DFT (PBEsol) gives a (110)-oriented surface of tetragonal Mg4Sc5Rh in #123 (9.2 Å film) a workfunction of 3.54 eV.
EAM (force field) predicts that rhombohedral W2Co3Ni3 in #155 has a lowest optical phonon frequency at Γ (imaginary shown as negative) of 40.00 cm^-1.
DFT (PBEsol) gives Pb substituting for In (site 1 of 2) in ScInAlN3 in P3m1 (1 in 6) (remark: doubtful) a total spin moment ms of the cell of 0.109 μB and a largest local spin magnetic moment μ_spin of 0.018 μB.
Experimentally, SiO2 (α) has a formation enthalpy of -910.7 kJ/mol (single crystal, 298.15 K, calorimetry). SCAN+rVV10 predicts that monoclinic SiO2 in #12 (remark: doubtful: it includes the strain energy of another functional's geometry) has an E_f of -3.07 eV/atom.
When undoped Zn3V2O8 (Cmce) is measured, the band gap is 2.96 eV (powder, UV-vis absorption edge with integrating sphere). r2SCAN meta-GGA gives an iron-on-vanadium substitution in orthorhombic Zn3V2O8 in #64 (1 in 4) a calculated widest gap in the density of states around EF of 0.678 eV and a calculated energy gap between occupied and unoccupied states of 0.678 eV.
HSE06 hybrid DFT predicts that the (110) surface of YMoN3 in P21/m (11.9 Å film) has an average nearest-neighbour interatomic distance of 1.916 Å, a distance between the top and bottom atomic planes of the slab of 10.68 Å and a closest atom–atom distance of 1.715 Å.
DFT (PBEsol) gives Cd2Zn2S3Te in R3m a lowest optical phonon frequency at Γ (imaginary shown as negative) of 22.47 cm^-1.
DFT (PBEsol) gives MgHg2Zn2Te5 in R3m an average volume per atom of 31.5 Å3/atom.
HSE06 hybrid DFT predicts that orthorhombic Ga5NAs4 in #44 has a mean density of states in a window of roughly ±0.4 eV centred on EF of 0.011 states/eV per atom.
HSE06+D3(BJ) gives trigonal Hf3Ti2Se9Te in #156 a mean density of states in a window of roughly ±0.4 eV centred on EF of 0.170 states/eV per atom.
r2SCAN meta-GGA gives a (100)-oriented surface of orthorhombic CdSeO4 in #31 (6.6 Å film) a specific surface energy of 0.44 J m⁻².
r2SCAN meta-GGA predicts that the (11-20) surface of La2CoMnO6 in R-3 (8.2 Å film) has a largest local spin magnetic moment μ_spin of 2.736 μB.
PBE0 predicts that tetragonal Zr3TiO8 in #121 has a calculated widest gap in the density of states around EF of 5.832 eV and a calculated energy gap between occupied and unoccupied states of 5.832 eV.
MEAM (force field) predicts that a (100)-oriented surface of tetragonal Fe8Co in #139 (8.4 Å film) has a specific surface energy of 2.48 J m⁻².
DFT (PBEsol) predicts that a (110)-oriented surface of orthorhombic VO2 in #63 (9.3 Å film) has a specific surface energy of 1.15 J m⁻².
HSE06 hybrid DFT predicts that a vanadium-on-tin substitution in orthorhombic CdSnPSb in #24 (1 in 8) (remark: doubtful: the moment doesn't fit the electron count, so bands are partly filled on this k-mesh) has a calculated widest gap in the density of states around EF of 0.488 eV, a calculated energy gap between occupied and unoccupied states of 0.000 eV, a total spin moment ms of the cell of 1.25 μB and a largest local spin magnetic moment μ_spin of 1.986 μB.